First-principles data

At the r²SCAN+rVV10 level, the (311) surface of As4S6 (Fd-3m) shows an E_surf of 0.09 J m⁻².
At the r²SCAN level, BaSc8As5Se5 (P2/m) shows a bulk elastic modulus of 66 GPa.
According to HSE, KBeAs (P4/nmm) has a calculated lowest direct bandgap of 1.73 eV and a calculated band gap with SOC of 1.58 eV.
At the r²SCAN level, the (213) surface of YAu3 (I4/mmm) shows a work function Φ of 4.22 eV.
According to r²SCAN, the (010) surface of LiThCu4 (Cmmm) has an E_surf of 1.32 J m⁻².
According to r²SCAN, TlHf2S4 (P2/c) has a shear modulus G of 21 GPa and a modulus of elasticity in tension of 54 GPa.
According to r²SCAN, Ti3W7N12 (P-31m) (remark: the magnetic order is undecided) has a site magnetic moment (max.) of 0.56 Bohr magnetons, a μ_0M_s of 0.04 T and a spin polarization ratio at the Fermi energy (absolute value) of 23 %.
According to r²SCAN, Ba9Sc2Si6O24 (R-3) has a formation enthalpy of -3.33 eV atom⁻¹.
At the r²SCAN level, the (001) surface of KCu3O4 (P4/mmm) (slab: large) shows a r2SCAN-calculated fluorine adsorption energy ΔE_F of 0.76 eV.
According to r²SCAN, the (11-21) surface of hexagonal CoNiP (P-62m) (remark: on the CoP side of (11−21), O next to Ni, H to Co and Ni) has a r²SCAN barrier height E_b for dissociative chemisorption of gaseous H2O of 0.02 eV, a dissociation barrier of adsorbed H2O (r2SCAN) of 0.82 eV and an E_TS for H2O dissociation in r2SCAN of 0.02 eV.
At the r²SCAN+rVV10, harmonic level, MgWN2 (P63/mmc) shows a lowest Γ-point optical phonon frequency (r2SCAN, negative if imaginary) of 94 cm-1, a highest q = 0 phonon frequency from the analytic part of the r2SCAN dynamical matrix of 812 cm-1, a r2SCAN frequency of the softest cell-doubling mode (imaginary shown as negative) of 64 cm-1, a frequency of the leading phonon instability in r²SCAN (negative, 0 if no mode is unstable) of 0 cm-1, a maximum phonon frequency (r2SCAN) of 812 cm-1 and an avg. phonon freq. (DFT, r2SCAN) of 450 cm-1.
At the r²SCAN level, CsSc4FeIrTe2 (P4/mmm) shows an atomic volume of 27.0 Å³ per atom.
At the r²SCAN+rVV10 level, L21 Ru2VGa shows a magnetic moment per atom of 0.00 μ_B/atom.
At the r²SCAN+U, at the ground state's structure level, SrYAl3O7 (Cmm2) (site: Sr) shows an estimated E_C − E_5d(Ce³⁺) of 0.68 eV.
At the r²SCAN level, Ti3W2N6 (Cmmm) shows a shear modulus G of 172 GPa and a modulus of elasticity in tension of 434 GPa.
At the r²SCAN level, Y2ScHf2Ge4 (P21/c) shows a shear modulus G of 67 GPa and a modulus of elasticity in tension of 165 GPa.
At the r²SCAN level, the (111) surface of SrCuGa (P213) shows an E_surf of 0.95 J m⁻².
At the r²SCAN level, MnRhGe (Pnma) shows a bulk elastic modulus of 134 GPa.
At the r²SCAN level, Sc4TiTaC5 (Cm) shows an atomic volume of 13.2 Å³ per atom.
At the r²SCAN level, the (201) surface of BaTa2O6 (P4/mmm) shows an E_surf of 0.99 J m⁻².
According to r²SCAN, SmAlO3 perovskite has a bulk elastic modulus of 200 GPa. Experiment gives it a bulk modulus of 198 GPa (orthorhombic perovskite, Brillouin scattering).
According to r²SCAN, Y23Al8RhO48 (P1) has a magnetic moment per atom of 0.00 μ_B/atom.
At the r²SCAN level, TaNb5HgBi (Cmcm) shows a shear modulus G of 31 GPa and a modulus of elasticity in tension of 86 GPa.
At the r²SCAN level, Nb5Si4 (Pnma) shows an atomic volume of 15.8 Å³ per atom.
According to r²SCAN, Mg3Cu2Be (Fd-3m) has a mass per unit volume of 3.84 g/cm^3, a signed distance to the hull of all other phases (positive above) of 25 meV atom⁻¹, a cohesive energy of 2.87 eV atom⁻¹ and an electronic DOS g(E_F) of 0.26 per eV per atom.
According to r²SCAN with independent particles and HSE06's gap, RbMgSb (P4/nmm) (gap: HSE06, wavelength: 589, thickness: 500) has a spread of the absorption onset energy E_onset between polarisations of 0.44 eV, a linear absorption coefficient at a wavelength of 589 nm of 1.85 per μm, a photovoltaic efficiency limit for an absorber thickness of 500 nm of 18.7 % and an ion-clamped dielectric constant within the independent-particle approximation (IPA) of 7.10.
At the HSE level, Lu2Ge2O7 (P41212) shows a calculated lowest direct bandgap of 5.65 eV, a calculated band gap with SOC of 5.64 eV, a mass per unit volume of 7.24 g/cm^3 and a signed distance to the hull of all other phases (positive above) of -19 meV atom⁻¹.
According to HSE, Ca3Nb4O12F2 (C2/c) has a calculated electronic band gap of 5.31 eV.
At the r²SCAN+rVV10 level, Mg4As2Te (Fd-3m) shows a mass per unit volume of 3.41 g/cm^3, a signed distance to the hull of all other phases (positive above) of 23 meV atom⁻¹ and a cohesive energy of 3.10 eV atom⁻¹.
According to r²SCAN, Sr8CuNiFe2Ge4O24 (P4mm) (remark: the magnetic order is undecided) has a site magnetic moment (max.) of 2.72 Bohr magnetons, a μ_0M_s of 0.00 T, a spin polarization ratio at the Fermi energy (absolute value) of 0.00 % and an E(lowest non-FM order) − E(FM) of -1 meV per magnetic atom.
At the HSE level, Zn4GaAl5S12 (P3m1) shows a mass per unit volume of 3.28 g/cm^3 and a signed distance to the hull of all other phases (positive above) of 153 meV atom⁻¹.
According to GGA-PBEsol, BaZn2Ga2N4 (P42/m) has a bulk elastic modulus of 137 GPa.